Computed values

r2SCAN predicts that CuGaSe2 in P42/m (remark: without LO-TO splitting) has a highest-frequency Γ mode without LO–TO splitting of 311 cm^-1. Experiment gives CuGaSe2 (I-42d) a highest zone-centre phonon of 257 cm⁻¹ (polarised infrared reflectivity).
PBEsol gives CdZn₄SSe₄ in R3m a CBM effective mass of 0.09 m₀.
HSE06 gives VAu5 in P2/m (+1.5% biaxial strain in the (001) plane, other dimensions held) a calculated Eg of 0.00 eV.
r2SCAN gives SrAlSn₃ in I4mm (remark: without LO-TO splitting) a highest-frequency Γ mode without LO–TO splitting of 281 cm^-1.
r²SCAN+rVV10 predicts that HfTa₂WO₁₀ in P4 (using the HfV₂WO₁₀ cell parameters) has a calculated smallest direct gap of 2.288 eV.
r2SCAN gives Nb₂AuC in R3m a lattice constant a of 3.152 angstrom, a c of 20.87 angstrom, a crystallographic density Dx of 10.96 g/cm^3 and an average distance from each atom to its closest neighbor of 2.357 angstrom.
PET-OMAD-S (machine-learned potential) gives LaScP in I4/mmm a Voigt–Reuss–Hill shear modulus of 40.32 GPa, a Young's modulus (Voigt–Reuss–Hill average) of 102.3 GPa, an elastic stiffness coefficient c11 of 168.5 GPa, an elastic stiffness coefficient c12 of -4.32 GPa, an elastic stiffness coefficient c13 of 51.98 GPa and an elastic stiffness coefficient c33 of 129.3 GPa.
PBEsol predicts that Sr₄PbS₅ in I4/m (remark: without LO-TO splitting) has a highest-frequency Γ mode without LO–TO splitting of 221 cm^-1.
HSE06+D3 predicts that SO2 in P212121 (+3% shear strain between [001] and [010]) has a calculated Eg of 4.49 eV.
revTPSS gives SnGe₃Se₃Te in Pm (remark: doubtful: it includes the strain energy of another functional's geometry) a formation energy per atom of -0.25 eV atom⁻¹.
PET-MAD-S 1.6 (machine-learned potential) gives K4OBr2 in I4/mmm a volume of 31.4 Å^3/atom. In experiments on it, the volume is 31.25 Å³/atom (diffraction).
r²SCAN+D3(BJ) predicts that CsKS in P4/nmm has a volume of 35.1 Å^3/atom.